1. SnGeSi$_2$O$_8$ (P2/m, no. 10), +2.4% biaxial strain in the (001) plane: DFT (PBE) volume 9.8 Å³ per atom
2. HfTiGe$_2$ (Amm2, no. 38): DFT (PBEsol) volume 16.9 Å³ per atom
3. Ge$_2$BiSb$_3$Te$_8$ (Cm, no. 8), at 3 GPa: DFT (PBEsol) volume 27.9 Å³ per atom
4. Co$_3$NiGe$_2$ (Pm, no. 6): MACE-MPA-0 (machine-learned potential) volume 11.6 Å³ per atom
5. InGaSeTe (R3m), -3% biaxial strain in the (0001) plane: PBE+D3(BJ) volume 28.4 Å³ per atom
6. MgS (P6$_3$mc, no. 186), +1.2% biaxial strain in the (0001) plane: PBE+D3 volume 23.3 Å³ per atom [experiment: unstrained MgS (Fm-3m): volume 17.61 Å³/atom (diffraction)]
7. GeBiGaSe4 (I-4m2): DFT (PBE) volume 25.5 Å³ per atom
8. Sr2ZnBi2 (Ibam), +2.4% uniaxial strain along [001]: DFT (PBE) volume 34.9 Å³ per atom
9. HYO$_2$ (Pnma, no. 62): rSCAN volume 11.9 Å³ per atom
10. NiCl$_2$ (Fm$\bar{3}$m, no. 225): vdW-DF-cx volume 18.2 Å³ per atom [experiment: NiCl2 (R-3m): volume 20.31 Å³/atom (diffraction)]
11. HfPbGe$_2$ (P$\bar{4}$m2, no. 115): PET-OMAD-S (machine-learned potential) volume 29.8 Å³ per atom
12. Si$_2$C$_3$ (I$\bar{4}$m2, no. 119), -1.2% uniaxial strain along [001]: DFT (PBEsol) volume 9.3 Å³ per atom